{"formula": "Cs₂NbSbO₆", "sg": "P2₁/m", "xc": "HSE06", "theoretical VBM–CBM gap [eV]": 4.45}
{"formula": "LiTcN2", "sg": "I-42d", "xc": "HSE06", "theoretical VBM–CBM gap [eV]": 0.00}
{"formula": "Li2LaPd", "sg": "Cmcm", "xc": "r²SCAN", "theoretical VBM–CBM gap [eV]": 0.00}
{"formula": "Rb2S2", "sg": "P-62m", "xc": "HSE06", "theoretical VBM–CBM gap [eV]": 2.67}
{"formula": "Mg2ZnBN3", "sg": "R3m", "xc": "HSE06", "theoretical VBM–CBM gap [eV]": 2.13}
{"formula": "La₂H₅", "sg": "P4/nmm", "xc": "r2SCAN+rVV10", "theoretical VBM–CBM gap [eV]": 0.00}
{"formula": "NaPaKr₂Cl₆", "sg": "P312", "xc": "DD-r2SCANH with spin-orbit coupling", "theoretical VBM–CBM gap [eV]": 6.91}
{"formula": "Li₃(N₃)Br₂", "sg": "C2", "xc": "r²SCAN", "theoretical VBM–CBM gap [eV]": 5.14}
{"formula": "SiPCl", "sg": "R3m", "xc": "HSE06", "theoretical VBM–CBM gap [eV]": 3.10}
{"formula": "Zr₂H", "sg": "Pn-3m", "xc": "r²SCAN", "theoretical VBM–CBM gap [eV]": 0.00}
{"formula": "Sr₄As₂O", "sg": "I4/mmm", "xc": "r2SCAN+rVV10", "theoretical VBM–CBM gap [eV]": 1.51}
{"formula": "CaMgAl₄", "sg": "F-43m", "xc": "r²SCAN", "theoretical VBM–CBM gap [eV]": 0.00}
{"formula": "Th4Si3Te2", "sg": "P-6m2", "xc": "r²SCAN", "theoretical VBM–CBM gap [eV]": 0.00}
{"formula": "rhombohedral silver bismuth diselenide", "xc": "HSE06", "theoretical VBM–CBM gap [eV]": 0.73, "observed": "AgBiSe2 (P-3m1): band gap = 0.6 eV (at an unstated temperature)"}
{"formula": "BaS (barium monosulfide)", "sg": "P6₃/mmc", "xc": "r²SCAN", "theoretical VBM–CBM gap [eV]": 2.44, "observed": "BaS (Fm-3m): band gap = 4.0 eV"}
{"formula": "BiRhO₃", "sg": "R3c", "xc": "HSE06", "theoretical VBM–CBM gap [eV]": 1.96, "observed": "BiRhO3 (Pnma): band gap = 1.3 eV (powder, diffuse reflectance)"}
{"formula": "KLuZnS₃", "sg": "Cmcm", "xc": "HSE06+D3", "theoretical VBM–CBM gap [eV]": 3.59}
{"formula": "NaNbN₂", "sg": "Pna2₁", "xc": "DD-r2SCANH with spin-orbit coupling", "theoretical VBM–CBM gap [eV]": 3.73}
{"formula": "Mg₅Zn₃Ta₄O₁₈", "sg": "P3", "xc": "HSE06", "theoretical VBM–CBM gap [eV]": 5.51}
{"formula": "inverse spinel dizinc stannate", "sg": "P4₁22", "xc": "evGW0", "theoretical VBM–CBM gap [eV]": 4.04}
{"formula": "NbVO₅", "sg": "P4", "xc": "G0W0 with spin-orbit coupling", "theoretical VBM–CBM gap [eV]": 3.54}
{"formula": "Mg₃In₂P₄", "sg": "P-3m1", "xc": "r²SCAN", "theoretical VBM–CBM gap [eV]": 0.29}
{"formula": "InHfS₄Cl", "sg": "Pmmn", "xc": "HSE06", "theoretical VBM–CBM gap [eV]": 2.01}
{"formula": "scheelite-type sodium bismuth double tungstate", "sg": "I-4", "xc": "G0W0 with spin-orbit coupling", "theoretical VBM–CBM gap [eV]": 4.19, "observed": "NaBiW2O8 (alloy, I41/a): band gap = 3.47 eV (optical absorption)"}